Calculations on tungsten diarsenide in C2/m (+2.4% biaxial strain in the (001) plane, other dimensions held) with PET-OMAD-S (machine-learned potential) yield a ΔE vs. the undeformed cell of 18.38 meV atom⁻¹ and an average in-plane stress (σ_xx + σ_yy)/2 (tensile > 0) of 6.836 GPa. Calculations on ScLuO₃ in R3̄c with SevenNet-l3i5+D3(BJ) (machine-learned potential) yield a softest optical mode frequency at q = 0 (negative if unstable) of -253.1 cm⁻¹. In the lab, CS2 (Cmce) at ambient pressure shows a highest zone-centre phonon of 1530 cm⁻¹ (ATR infrared). With HSE06+D3, we obtain for CS2 in Cmce (at 2 GPa) (remark: without LO-TO splitting) a highest-frequency Γ mode without LO–TO splitting of 1597 cm⁻¹. Calculations on Ni₂FeGaN in P4/mmm with r²SCAN yield a density of states N(E) averaged over approximately E_F ± 0.2 eV of 0.225 states/eV per atom, a near-E_F spin polarization of 9.51 %, a Hill-averaged shear modulus G_H of 85.30 GPa, an E_Hill of 223.9 GPa, a C11 of 352.3 GPa and a C12 of 129.0 GPa. With r²SCAN, we obtain for CuAuAgIn in F-43m a ΔH_f of -0.02 eV/atom. With r²SCAN+D3(BJ), we obtain for ScAl₄B₃N₈ in P3m1 a density of states N(E) averaged over approximately E_F ± 0.4 eV of 0.241 states/eV per atom. With MACE-MPA-0 (machine-learned potential), we obtain for La₂CoCuSi₄ in Amm2 a K_0 of 91 GPa. With r²SCAN, we obtain for BaTaCoO₆ in P312 (spins up-up-down) a magnetic moment of 0.07 μB per atom. With HSE, we obtain for Ag₂CdGeSSe₃ in P1 a ΔH_f of -0.41 eV/atom. Calculations on CsTlCu₂I₄ in I222 with PET-MAD-S 1.6+D3(BJ) (machine-learned potential) yield a softest optical mode frequency at q = 0 (negative if unstable) of 19.43 cm⁻¹. With PBEsol+D3(BJ), we obtain for PbBeS2 in R-3m (at 1.5 GPa) a density of states N(E) averaged over approximately E_F ± 0.2 eV of 0.080 states/eV per atom. With GGA-PBEsol, we obtain for CrNi₆Bi in P4/mmm a ΔH_f of 0.08 eV/atom. With MACE-MPA-0 (machine-learned potential), we obtain for Be₃Cd₃SeTe₅ in P3m1 (remark: without LO-TO splitting) a highest-frequency Γ mode without LO–TO splitting of 498 cm⁻¹. Calculations on Cs2BaZn2Se4 in C2/m with SevenNet-0+D3(BJ) (machine-learned potential) (remark: without LO-TO splitting) yield a highest-frequency Γ mode without LO–TO splitting of 203 cm⁻¹. With PBEsol+DMFT, we obtain for divanadium trioxide in C2/m a long-time d-shell moment in the paramagnet (maximum over sites) of 1.353 Bohr magnetons, a largest instantaneous d-electron local moment of 1.953 Bohr magnetons and a quasiparticle mass enhancement of 3.757. Calculations on FeSbSe in P2₁/c (+2.4% biaxial strain in the (001) plane) with r²SCAN yield a ΔE vs. the undeformed cell of 17.36 meV atom⁻¹ and an average in-plane stress (σ_xx + σ_yy)/2 (tensile > 0) of 6.194 GPa. With GAM, we obtain for Mn₄Co₅ in I4/mmm a V/N of 12.6 Å³/atom. With SOGGA, we obtain for Co3Ga2Al2 in R-3m (remark: doubtful: it includes the strain energy of another functional's geometry) a ΔH_f of -0.42 eV/atom. With GGA-PBEsol, we obtain for AuCuHgSnTe₄ in I4̄ a V/N of 30.9 Å³/atom. Calculations on VCrN in P3̄1m with GGA-PBEsol yield a V/N of 9.7 Å³/atom. With HLE17, we obtain for Ba₃MnSb₂O₆ in P3̄m1 a density of states N(E) averaged over approximately E_F ± 0.4 eV of 0.225 states/eV per atom, a near-E_F spin polarization of 13.41 % and a maximum local spin moment of 4.553 Bohr magnetons. With PBEsol+SOC, we obtain for RuFe2ZnC in P4/mmm (+2.4% uniaxial strain along [001]) a magnetic moment of 0.77 μB per atom. With r²SCAN, we obtain for Cd₄Mg₃S₂Se₅ in R3m (+1.2% biaxial strain in the (11-20) plane) a ΔE vs. the undeformed cell of 2.246 meV atom⁻¹ and an average in-plane stress (σ_xx + σ_yy)/2 (tensile > 0) of 1.444 GPa. Calculations on palladium ditelluride in P3̄m1 (-3% biaxial strain in the (10-10) plane) with r²SCAN (remark: doubtful) yield a ΔE vs. the undeformed cell of 11.93 meV atom⁻¹.